Calculated properties

At the r2SCAN+SOC level, Mo2Pd10CuAg3 in Amm2 shows a density of electronic states g(E) within roughly 0.4 eV on either side of the Fermi level of 0.701 states/eV per atom.
At the HSE level, the point defect O_Cl in Hg3AsS4Cl in P63mc (1/4 substitution) shows a unit-cell edge length a of 7.490 Å, a lattice constant c of 9.995 Å, a doped-site bond distance d_avg, averaged over the 3 nearest neighbours of 2.169 Å and a lattice volume change on a per-atom basis of 1.893 %.
According to HSE, CsKIn2O2 in P1 has a calculated bandgap energy of 1.26 eV.
According to GW (G₀W₀@r2SCAN), vanadium substituting for Al in 2H-AlN (1/36 substitution) has a calculated HOMO-LUMO gap of 2.985 eV.
At the HSEsol level, the point defect Lu_Ba in BaSrCa2Cu in P2/m (1/6 substitution) shows a density of electronic states g(E) within roughly 0.4 eV on either side of the Fermi level of 0.848 states/eV per atom.
At the HISS level, NbRhNi2 in P4/mmm shows a density of electronic states g(E) within roughly 0.4 eV on either side of the Fermi level of 0.338 states/eV per atom.
At the DD-r2SCANH level, the point defect Va_Se (q = 0) (site 3 of 6) in Ag2In2SiSe6 in Cc (44-atom simulation cell) shows a calculated largest E_g near the Fermi energy of 1.966 eV and a calculated HOMO-LUMO gap of 1.966 eV. Experimentally, undoped Ag2In2SiSe6 (Cc) has a band gap of 1.76 eV (100 K, optical absorption edge).
At the TM level, a (11-20)-oriented InSnBi surface in P3m1 (8.5 Å thick film) shows a work function of 4.05 eV.
At the OFR2 level, Hf8Si in I4/mmm shows a density of electronic states g(E) within roughly 0.4 eV on either side of the Fermi level of 1.007 states/eV per atom.
At the MN15 level, SiC in P3m1 shows a calculated largest E_g near the Fermi energy of 4.181 eV and a calculated HOMO-LUMO gap of 4.181 eV. When SiC (α (wurtzite), P63mc) is measured, the band gap is 3.3 eV (indirect).
According to r2SCAN+D3(BJ), the point defect P_S (next to 2 Mo and 1 W) in W2TiMoS8 in Pmm2 (1/32 substitution) has a substitutional energy of 1.91 eV.
According to HSE, ScCuS2 in P3m1 has a unit-cell edge length a of 3.741 Å, a lattice constant c of 6.074 Å, a density of 3.893 g/cm^3, a nearest-neighbor distance averaged over all atoms of 2.361 Å and a mean S–neighbor distance (3 nearest neighbors) of 2.402 Å. In the lab, ScCuS2 (P3m1) shows a = 3.733, c = 6.098 Å (trigonal, single crystal).
According to HSE, the point defect Al_Ge in ZnGeAs2 in P-4m2 (1/8 substitution) has a substitutional energy of -0.46 eV.
At the r²SCAN level, the point defect H_i (q = 0) in Co2AuTe4 in I41/amd (28 atoms per supercell, pure elements as reference) shows a formation energy of 0.74 eV.
According to r²SCAN, Al substituting for Zn (site 4 of 4) in Ir3Zn7 in P-1 (1 in 21) has a unit-cell edge length a of 3.850 Å, a b of 5.296 Å, a lattice constant c of 7.088 Å, a doped-site bond distance d_avg, averaged over the 12 nearest neighbours of 2.683 Å and a lattice volume change on a per-atom basis of 0.307 %.
According to WC, ScBiGa4Al2N8 in Pm (remark: doubtful: it includes the strain energy of another functional's geometry) has a ΔE_mix vs. Ama2 BiGa2AlN4 and Ama2 ScGa2AlN4 of 10.85 meV atom⁻¹.
At the r²SCAN level, the point defect Hf_Nb (6-fold site) in Ba2Nb2O7 in Cmc21 (1/8 substitution) shows a net spin magnetisation per cell of 1 μ_B and a maximum site-projected spin moment of 0.494 μ_B.
At the r²SCAN level, V4MoSn in Amm2 shows a calculated bandgap energy of 0.00 eV.
At the r²SCAN level, Ag3VF8 in C222 shows a density of electronic states g(E) within roughly 0.4 eV on either side of the Fermi level of 0.538 states/eV per atom.
According to SevenNet-l3i5 (machine-learned potential), a (010)-oriented Au4ZnGe surface in Fddd (11.3 Å thick film) has a surface energy per unit area of 0.69 J/m2.
At the GGA-PBEsol level, HfSc3Ge4Sb4 in I4mm shows a calculated bandgap energy of 0.00 eV.
At the r²SCAN level, the (11-20) surface of Ta2CN in P-6m2 (6.0 Å film) shows a calculated bandgap energy of 0.00 eV.
According to GGA-PBEsol, the (100) surface of Cd4SSe2Te in I-42m (9.2 Å film) (remark: doubtful: the cell's symmetry or starting geometry may have kept it from a lower structure) has a surface energy per unit area of 0.68 J/m2.
At the r²SCAN level, Y substituting for Ba in BaMg2AuAg in I4mm (1 in 5) shows a unit-cell edge length a of 4.412 Å, a lattice constant c of 12.80 Å, a doped-site bond distance d_avg, averaged over the 16 nearest neighbours of 3.603 Å and a lattice volume change on a per-atom basis of -3.664 %.